Formula; Symmetry; Case; Method; Result; lab value
beta-cobalt metal; -; -; PW91; "average DOS within approximately ±0.2 eV of the Fermi level 1.160 states/eV per atom; mean Fermi speed 3.787 10⁵ m/s; spin polarisation in the vicinity of the Fermi level -73.91 %; isotropic shear modulus μ (Hill approximation) 100.2 GPa; polycrystalline Young's modulus (Hill) 262.6 GPa; C11 302.0 GPa"; "Young's modulus 199.7 GPa (β (fcc), 298 K), C11 225 GPa (298 K); Co (P63/mmc): shear modulus 76.5 GPa"
TaAlCSi; R3m; lattice fixed to that of ZrAlCSi; GGA-PBE; "average DOS within approximately ±0.2 eV of the Fermi level 0.332 states/eV per atom; mean Fermi speed 5.757 10⁵ m/s"; -
AgAl; Pm; +1.5% biaxial strain in the (001) plane; r2SCAN meta-GGA; "average DOS within approximately ±0.2 eV of the Fermi level 0.269 states/eV per atom; E_strain 3.593 meV/atom; mean in-plane normal stress in the tension-positive convention 2.277 GPa"; -
WCrSi4 (tungsten chromium silicide); Cmmm; -; DFT-LDA; average DOS within approximately ±0.2 eV of the Fermi level 0.114 states/eV per atom; -
ZrNb3 intermetallic; Cmmm; +1.2% (001) biaxial strain; GGA-PBEsol; "average DOS within approximately ±0.2 eV of the Fermi level 1.587 states/eV per atom; mean Fermi speed 3.556 10⁵ m/s; E_strain 0.900 meV/atom; mean in-plane normal stress in the tension-positive convention 1.000 GPa"; -
TaWTe4 (tantalum tungsten telluride); -; freestanding sheet; DFT-LDA; average DOS within approximately ±0.2 eV of the Fermi level 0.671 states/eV per atom; -
HfCoNiSi2 (hafnium cobalt nickel silicide); I-4m2; +1.2% (110) biaxial strain; RPBE; "average DOS within approximately ±0.2 eV of the Fermi level 0.596 states/eV per atom; spin polarisation in the vicinity of the Fermi level 7.83 %; largest local spin magnetic moment μ_spin 0.473 μB"; -
Zr2HfC3 (zirconium hafnium carbide); I4/mmm; -; WC; average DOS within approximately ±0.2 eV of the Fermi level 0.144 states/eV per atom; -